{"compound": "Mn4BC", "space_group": "I422", "method": "DFT-r2SCAN", "volume [Å³ per atom]": 8.4}
{"compound": "S", "space_group": "C2221", "system": "biaxial ε_∥ = -0.75%, (001) plane", "method": "DFT (LDA)", "volume [Å³ per atom]": 21.7, "experiment": "unstrained S (Fddd): volume = 25.52 Å³/atom (diffraction)"}
{"compound": "Si7C", "space_group": "Pmm2", "system": "under uniaxial strain of -2.4% in the [100] direction", "method": "MEAM (force field)", "volume [Å³ per atom]": 17.4}
{"compound": "SrGeF6", "space_group": "Fm-3m", "system": "+2.4% biaxial strain in the (111) plane", "method": "SevenNet-0 (machine-learned potential)", "volume [Å³ per atom]": 19.2}